First-principles data

## thortveitite (scandium disilicate) [No. 12]
rigid-ion Morse (force field) results
volume: 11.7 A^3/atom
experiment: volume 11.47 Å³/atom (diffraction)

## ordered Mg$_{0.25}$Cd$_{0.75}$Se$_{0.5}$Te$_{0.5}$ [No. 156]
GGA-PBE results
volume: 32.2 A^3/atom

## TiNbSi4 [F222]
PET-OMAD-S (machine-learned potential) results
volume: 14.1 A^3/atom

## TaMo5 [P4/mmm]
PW91 results
volume: 16.2 A^3/atom